Computed values

CdZnSSe in P3m1, no. 156 by HSE06@PBE -> computed band gap 2.2 eV [observed: Cd0.5Zn0.5S0.5Se0.5 (wurtzite, P63mc): band gap = 2.45 eV (film, 300 K, optical transmission)]
KH2PO3Te in Cm, no. 8 by HSE06@PBE -> computed band gap 4.1 eV
germanium(II) sulfide, 2D sheet, at the lattice parameters of GeSe by HSE06@PBE -> computed band gap 2.1 eV
Ti7NiSi8 in Pm, no. 6, biaxially strained by +1.2% in the (001) plane by PBEsol -> computed band gap 0.0 eV